First-principles data

Task: estimate the DFT (r2SCAN) result for monoclinic O₄ThZr (space group P2₁/c).
Answer: volume 13 Å³ per atom

Task: estimate the DFT (r2SCAN) result for orthorhombic NTa₂ (space group Pbcn) (NSP calculation).
Answer: volume 13 Å³ per atom

Task: estimate the DFT (PBE) result for hexagonal AuGe₃La₂ (space group P6/mmm) (NSP calculation).
Answer: volume 24 Å³ per atom

Q: What does r2SCAN+U give for Sr4Mn4O11 (space group Amm2)?
A: The volume is 13 Å³ per atom.

Q: What does r2SCAN+U give for rhombohedral Co₃F₆O₆Sb₄ (space group R3)?
A: The volume is 14 Å³ per atom.
Experimentally, Co3F6O6Sb4 (I-43m) has a volume of 14.38 Å³/atom (293 K, diffraction).

Task: estimate the DFT (r2SCAN) result for orthorhombic EuGeIr (space group Pnma).
Answer: volume 20 Å³ per atom

Q: What does DFT (r2SCAN) give for orthorhombic O₅V₂ (space group Fdd2)?
A: The volume is 19 Å³ per atom.
Experiment gives O5V2 (Pmmn) a volume of 12.80 Å³/atom (292 K, diffraction).

Task: estimate the DFT (PBE) result for orthorhombic LuNiSn (space group Pnma).
Answer: volume 20 Å³ per atom

Task: estimate the DFT (PBE) result for rhombohedral Cl₃CsSn (space group R3̄c).
Answer: volume 43 Å³ per atom
In experiments on Cl3CsSn (Pm-3m), the volume is 33.35 Å³/atom (diffraction).

Q: What does DFT (PBE) give for orthorhombic FeO₆Ta₂ (space group Fddd)?
A: The volume is 13 Å³ per atom.
Experiment gives FeO6Ta2 (P42/mnm) a volume of 11.58 Å³/atom (diffraction).

Task: estimate the DFT (r2SCAN) result for Sc3Hf6Os3PtSi (space group P63/mmc).
Answer: volume 19 Å³ per atom

Task: estimate the r2SCAN+D3 result for zincblende CdTe (space group F4̄3m).
Answer: volume 35 Å³ per atom
In experiments on it, the volume is 34.01 Å³/atom (diffraction).

Q: What does DFT (PBE) give for Cs2HgTe (space group Fm-3m)?
A: The volume is 47 Å³ per atom.

Q: What does DFT (r2SCAN) give for YNiAs (space group P63/mmc)?
A: The volume is 18 Å³ per atom.

Task: estimate the DFT (PBE) result for KLu2F7 (space group Cmmm).
Answer: volume 17 Å³ per atom

Task: estimate the r2SCAN+rVV10 result for monoclinic Cl₃RbSn (space group P2₁/c).
Answer: volume 31 Å³ per atom

Task: estimate the DFT (r2SCAN) result for hexagonal GaIrMn (space group P6₃/mmc).
Answer: volume 14 Å³ per atom

Task: estimate the DFT (PBE) result for Tm3InN (space group Pm-3m).
Answer: volume 21 Å³ per atom
Experiment gives it a volume of 20.87 Å³/atom (diffraction).

Q: What does DFT (PBE) give for monoclinic CaNOY (space group P2₁/c)?
A: The volume is 15 Å³ per atom.

Q: What does DFT (PBE) give for CuTa2WS6 (space group Cc)?
A: The volume is 19 Å³ per atom.

Q: What does DFT (r2SCAN) give for cubic CRu₃Th (space group Pm3̄m) (NSP calculation)?
A: The volume is 15 Å³ per atom.

Q: What does r2SCAN+U give for triclinic Ni₄O₈Te (space group P1̄)?
A: The volume is 11 Å³ per atom.

Q: What does r2SCAN+rVV10 give for monoclinic Ni₂RaSb₂ (space group C2/m)?
A: The volume is 24 Å³ per atom.

Task: estimate the r2SCAN+rVV10 result for hexagonal CsORb (space group P6̄2m).
Answer: volume 25 Å³ per atom